Simulation summary

We ran PBEsol on rhombohedral Na₂SrPbCl₆ in R3, No. 146 (fixed Na₂SrPbBr₆ cell) and found that its calculated minimum direct band gap is 4.339 eV.
When PNO in Cc (+2% biaxial strain in the (001) plane) is calculated with DSH, the calculated minimum direct band gap is 8.965 eV.
When chalcopyrite BeGeN₂ is calculated with HSE06, the calculated minimum direct band gap is 4.530 eV and the reciprocal of the direction-averaged inverse hole effective mass is 0.538 m_e. Experimentally, BeGeN2 (Pmc21) has a band gap of 4.9 eV (powder, diffuse reflectance).
We ran HSE06 on orthorhombic Si₂CSn in Fmm2, No. 42 ((001) in-plane biaxial strain of +2.4%) and found that its calculated minimum direct band gap is 0.353 eV.
We ran DD-r2SCANH on BN in P-6m2 and found that its calculated minimum direct band gap is 6.890 eV. Measurements on BN (hexagonal (layered), P63/mmc) find a smallest direct gap of 6.42 eV (film, 300 K, photocurrent excitation spectroscopy).
We ran r2SCAN on monoclinic ZrTeS₄ in P2/m, No. 10 and found that its calculated minimum direct band gap is 1.242 eV.
When monoclinic CdHgSTe in Cm, No. 8 (applied [010]–[001] shear of +3.6%) is calculated with HSE12, the calculated minimum direct band gap is 0.904 eV, the elastic strain energy is 2.246 meV per atom and the shearing stress (τ) is 0.666 GPa.
We ran r2SCAN on tetragonal Ga₄PAs₃ in P4̄m2, No. 115 and found that its calculated minimum direct band gap is 1.250 eV. Experiment gives Ga4PAs3 (alloy, F-43m) a band gap of 1.72 eV (film, photoluminescence).
We ran sX-LDA on tetragonal PbCl₄ in I4̄2m, No. 121 (pressure: 4.5 GPa) and found that its calculated minimum direct band gap is 2.112 eV.
We ran HSEsol on tetragonal CdZnSnSe₄ in I4̄, No. 82 ((001) in-plane biaxial strain of -1%) and found that its calculated minimum direct band gap is 1.687 eV.
When tetragonal BSi₂As in I4̄2d, No. 122 ((100) in-plane biaxial strain of +1%) is calculated with r2SCAN, the calculated minimum direct band gap is 0.250 eV.
When monoclinic Au₂Ga₂Se₃Te in C2, No. 5 is calculated with HSE06, the calculated minimum direct band gap is 0.971 eV.
When rock-salt ZnO in Fm-3m (-0.75% uniaxial strain along [001]) is calculated with QSGW, the calculated minimum direct band gap is 4.872 eV. As measured, unstrained ZnO (P63mc) has a band gap of 3.37 eV (300 K).
We ran HSE06 on K5InO4 in P2/m and found that its calculated minimum direct band gap is 0.896 eV.
We ran HISS+SOC on monoclinic Cu₂ZrSe₃ in C2/m, No. 12 and found that its calculated minimum direct band gap is 1.593 eV.
We ran HSE06 on gurimite (Ba₃V₂O₈) and found that its calculated minimum direct band gap is 5.649 eV. Experimentally, it has a band gap of 3.57 eV (powder, UV-vis diffuse reflectance).